C8H12ClCu (P-1): theory against experiment

Volume. Experiment gives 9.85 Å³/atom (173 K, diffraction). Calculations give 9.23 Å³/atom with r2SCAN+rVV10.